DFT results

MoZn2Ga [P4/mmm] / PET-OMat-S (machine-learned potential) / C44: 70.16 GPa / Poisson's ratio (Voigt–Reuss–Hill average): 0.367
cubic titanium trialuminide / DFT-r2SCAN / C44: 87.91 GPa / Poisson's ratio (Voigt–Reuss–Hill average): 0.224 / longitudinal sound speed in the polycrystalline material: 8.011 km s⁻¹ / isotropic aggregate VS: 4.780 km s⁻¹ / Debye temperature derived from elastic moduli: 632.4 K; vs experiment: TiAl3 (I4/mmm): Poisson's ratio 0.18; TiAl3 (I4/mmm): Debye temperature 681 K (single crystal, 295 K, from elastic constants, ultrasonic velocities)
tetragonal AuGeP2 [I-42d, tetragonal] / MACE-MPA-0 (machine-learned potential) / C44: 28.72 GPa / Poisson's ratio (Voigt–Reuss–Hill average): 0.354
tetragonal NaAg4I5 [I4/mmm, tetragonal] / PET-OMat-S (machine-learned potential) / C44: 9.46 GPa / Poisson's ratio (Voigt–Reuss–Hill average): 0.342 / longitudinal sound speed in the polycrystalline material: 2.622 km s⁻¹ / isotropic aggregate VS: 1.285 km s⁻¹ / Debye temperature derived from elastic moduli: 138.2 K
tetragonal NaCuHgSiS4 [I-4, tetragonal] / PET-MAD-S 1.6 (machine-learned potential) / C44: 23.28 GPa / Poisson's ratio (Voigt–Reuss–Hill average): 0.351 / longitudinal sound speed in the polycrystalline material: 4.374 km s⁻¹ / isotropic aggregate VS: 2.094 km s⁻¹ / Debye temperature derived from elastic moduli: 252.0 K
TiPdGe [P63/mmc] / DFT-PBEsol / C44: 39.99 GPa / ħω_p (directional average): 4.749 eV / unscreened plasma energy in the basal plane: 3.111 eV / bare c-axis plasma frequency ωp,c: 6.950 eV / directionally averaged resistivity–mean free path product: 9.257 10⁻¹⁶ Ω m² / ab-plane ρ × λ: 21.56 10⁻¹⁶ Ω m²
LaRhGe [I41md] / PET-OMat-S (machine-learned potential) / C44: 10.39 GPa / Poisson's ratio (Voigt–Reuss–Hill average): 0.439 / longitudinal sound speed in the polycrystalline material: 3.750 km s⁻¹ / isotropic aggregate VS: 1.241 km s⁻¹ / Debye temperature derived from elastic moduli: 147.9 K
trigonal Mg2SeI2 [P-3m1, trigonal] / PET-OMAD-S+D3(BJ) (machine-learned potential) / C44: 18.07 GPa / Poisson's ratio (Voigt–Reuss–Hill average): 0.230
tetragonal InCoCu2Sn8 [I4/mmm, tetragonal] / MACE-MPA-0 (machine-learned potential) / C44: 6.49 GPa / Poisson's ratio (Voigt–Reuss–Hill average): 0.430 / longitudinal sound speed in the polycrystalline material: 3.157 km s⁻¹ / isotropic aggregate VS: 1.105 km s⁻¹ / Debye temperature derived from elastic moduli: 129.1 K
tetragonal Ti2Ir3Al [P4/mmm, tetragonal] / PET-OMat-S (machine-learned potential) / C44: 78.61 GPa / Poisson's ratio (Voigt–Reuss–Hill average): 0.326 / longitudinal sound speed in the polycrystalline material: 5.039 km s⁻¹ / isotropic aggregate VS: 2.563 km s⁻¹ / Debye temperature derived from elastic moduli: 349.6 K
PbAl2S4 [I422] / PET-OMat-S (machine-learned potential) / C44: 12.42 GPa / Poisson's ratio (Voigt–Reuss–Hill average): 0.312 / longitudinal sound speed in the polycrystalline material: 3.889 km s⁻¹ / isotropic aggregate VS: 2.031 km s⁻¹ / Debye temperature derived from elastic moduli: 235.4 K
trigonal WTiSi2C4 [P3m1, trigonal] / MACE-MPA-0 (machine-learned potential) (remark: doubtful: the cell is unstable against strain in DFT) / C44: 47.73 GPa / Poisson's ratio (Voigt–Reuss–Hill average): 0.319 / longitudinal sound speed in the polycrystalline material: 6.707 km s⁻¹ / isotropic aggregate VS: 3.455 km s⁻¹ / Debye temperature derived from elastic moduli: 507.2 K
Zr2RuIn [P4/mmm] / PET-OMat-S (machine-learned potential) / C44: 19.93 GPa / Poisson's ratio (Voigt–Reuss–Hill average): 0.374 / longitudinal sound speed in the polycrystalline material: 4.223 km s⁻¹ / isotropic aggregate VS: 1.896 km s⁻¹ / Debye temperature derived from elastic moduli: 233.9 K
tetragonal calcium selenate [I41/amd, tetragonal] / PET-OMAD-S (machine-learned potential) / C44: 34.45 GPa / Poisson's ratio (Voigt–Reuss–Hill average): 0.312 / longitudinal sound speed in the polycrystalline material: 5.493 km s⁻¹ / isotropic aggregate VS: 2.869 km s⁻¹ / Debye temperature derived from elastic moduli: 399.6 K
rhombohedral RbAcSeTe [R3m, rhombohedral] / PET-OMat-S (machine-learned potential) / C44: 14.03 GPa / Poisson's ratio (Voigt–Reuss–Hill average): 0.253 / longitudinal sound speed in the polycrystalline material: 2.890 km s⁻¹ / isotropic aggregate VS: 1.661 km s⁻¹ / Debye temperature derived from elastic moduli: 159.8 K
hexagonal SrIr3Ga2 [P6/mmm, hexagonal] / DFT-PBEsol / C44: 82.59 GPa / ħω_p (directional average): 5.520 eV / unscreened plasma energy in the basal plane: 3.925 eV / bare c-axis plasma frequency ωp,c: 7.785 eV / directionally averaged resistivity–mean free path product: 11.06 10⁻¹⁶ Ω m² / ab-plane ρ × λ: 15.90 10⁻¹⁶ Ω m²
tetragonal Cs2AlCl5 [I4mm, tetragonal] / PET-OMAD-S (machine-learned potential) / C44: 7.08 GPa / Poisson's ratio (Voigt–Reuss–Hill average): 0.297 / longitudinal sound speed in the polycrystalline material: 2.476 km s⁻¹ / isotropic aggregate VS: 1.331 km s⁻¹ / Debye temperature derived from elastic moduli: 137.8 K
tetragonal NbPd6Sn [P4/mmm, tetragonal] / MACE-MPA-0 (machine-learned potential) / C44: 76.70 GPa / Poisson's ratio (Voigt–Reuss–Hill average): 0.312 / longitudinal sound speed in the polycrystalline material: 4.806 km s⁻¹ / isotropic aggregate VS: 2.514 km s⁻¹ / Debye temperature derived from elastic moduli: 331.1 K
tetragonal TiCo2Pt [P4/mmm, tetragonal] / EAM (force field) (remark: doubtful: it relaxed to a cell whose proportions differ from the given one's by over 8%) / C44: 100.5 GPa / Poisson's ratio (Voigt–Reuss–Hill average): 0.356 / longitudinal sound speed in the polycrystalline material: 4.968 km s⁻¹ / isotropic aggregate VS: 2.349 km s⁻¹ / Debye temperature derived from elastic moduli: 331.5 K
rhombohedral Cu3TaS3Se [R3m, rhombohedral] / PET-MAD-S 1.6 (machine-learned potential) / C44: 30.73 GPa / Poisson's ratio (Voigt–Reuss–Hill average): 0.246 / longitudinal sound speed in the polycrystalline material: 3.622 km s⁻¹ / isotropic aggregate VS: 2.101 km s⁻¹ / Debye temperature derived from elastic moduli: 250.7 K
tetragonal MgTaRh2 [P4/mmm, tetragonal] / PET-OMAD-S (machine-learned potential) / C44: 89.15 GPa / Poisson's ratio (Voigt–Reuss–Hill average): 0.299 / longitudinal sound speed in the polycrystalline material: 4.433 km s⁻¹ / isotropic aggregate VS: 2.373 km s⁻¹ / Debye temperature derived from elastic moduli: 318.1 K
KZn2AlS4 [I-42m] / PET-MAD-S 1.6+D3(BJ) (machine-learned potential) / C44: 23.85 GPa / Poisson's ratio (Voigt–Reuss–Hill average): 0.358 / longitudinal sound speed in the polycrystalline material: 4.697 km s⁻¹ / isotropic aggregate VS: 2.208 km s⁻¹ / Debye temperature derived from elastic moduli: 265.6 K
tetragonal KLiAgVTe4 [I-4, tetragonal] / DFT-PBEsol / C44: 3.18 GPa / Poisson's ratio (Voigt–Reuss–Hill average): 0.397 / longitudinal sound speed in the polycrystalline material: 2.418 km s⁻¹ / isotropic aggregate VS: 0.999 km s⁻¹ / Debye temperature derived from elastic moduli: 106.9 K
rhombohedral In6GaSb7 [R3m, rhombohedral] / PET-MAD-S 1.6 (machine-learned potential) / C44: 19.28 GPa / Poisson's ratio (Voigt–Reuss–Hill average): 0.289 / Vickers hardness HV from an empirical formula: 3.279 GPa / longitudinal sound speed in the polycrystalline material: 3.614 km s⁻¹ / isotropic aggregate VS: 1.969 km s⁻¹ / Debye temperature derived from elastic moduli: 201.6 K
rhombohedral SrLi6F8 [R-3, rhombohedral] / PET-MAD-S 1.6 (machine-learned potential) / C44: 25.67 GPa / Poisson's ratio (Voigt–Reuss–Hill average): 0.310 / longitudinal sound speed in the polycrystalline material: 5.612 km s⁻¹ / isotropic aggregate VS: 2.944 km s⁻¹ / Debye temperature derived from elastic moduli: 447.8 K
SrCaAg2P2 [P-3m1] / PET-MAD-S 1.6 (machine-learned potential) / C44: 32.34 GPa / Poisson's ratio (Voigt–Reuss–Hill average): 0.247 / longitudinal sound speed in the polycrystalline material: 4.653 km s⁻¹ / isotropic aggregate VS: 2.697 km s⁻¹ / Debye temperature derived from elastic moduli: 317.8 K
tetragonal Cs2H2S [I4/mmm, tetragonal] / PET-OMAD-S (machine-learned potential) / C44: 7.51 GPa / Poisson's ratio (Voigt–Reuss–Hill average): 0.184 / longitudinal sound speed in the polycrystalline material: 3.076 km s⁻¹ / isotropic aggregate VS: 1.914 km s⁻¹ / Debye temperature derived from elastic moduli: 213.4 K
tetragonal CoCu8 [I4/mmm, tetragonal] / PET-OMat-S (machine-learned potential) / C44: 82.36 GPa / Poisson's ratio (Voigt–Reuss–Hill average): 0.339 / longitudinal sound speed in the polycrystalline material: 4.927 km s⁻¹ / isotropic aggregate VS: 2.430 km s⁻¹ / Debye temperature derived from elastic moduli: 357.9 K
hexagonal ordered LuCl1.5I1.5 [P-6, hexagonal] / PET-MAD-S 1.6 (machine-learned potential) / C44: 12.14 GPa / Poisson's ratio (Voigt–Reuss–Hill average): 0.246
tetragonal Cs2FeGeTe4 [I-42m, tetragonal] / DFT-PBEsol / C44: 7.52 GPa / maximum zone-centre phonon frequency ω_max of the modelled cell: 243.6 cm-1 / max. atomic spin moment ms: 3.244 μB / Poisson's ratio (Voigt–Reuss–Hill average): 0.292 / longitudinal sound speed in the polycrystalline material: 2.389 km s⁻¹ / isotropic aggregate VS: 1.294 km s⁻¹
trigonal Ga3BN2P2 [P3m1, trigonal] / MACE-MPA-0 (machine-learned potential) / C44: 34.86 GPa / Poisson's ratio (Voigt–Reuss–Hill average): 0.288 / Vickers hardness HV from an empirical formula: 5.951 GPa / longitudinal sound speed in the polycrystalline material: 5.343 km s⁻¹ / isotropic aggregate VS: 2.916 km s⁻¹ / Debye temperature derived from elastic moduli: 402.9 K
rhombohedral InGa3Al4As8 [R3m, rhombohedral] / MACE-MPA-0 (machine-learned potential) / C44: 26.44 GPa / Poisson's ratio (Voigt–Reuss–Hill average): 0.307 / Vickers hardness HV from an empirical formula: 4.698 GPa / longitudinal sound speed in the polycrystalline material: 5.020 km s⁻¹ / isotropic aggregate VS: 2.650 km s⁻¹ / Debye temperature derived from elastic moduli: 305.1 K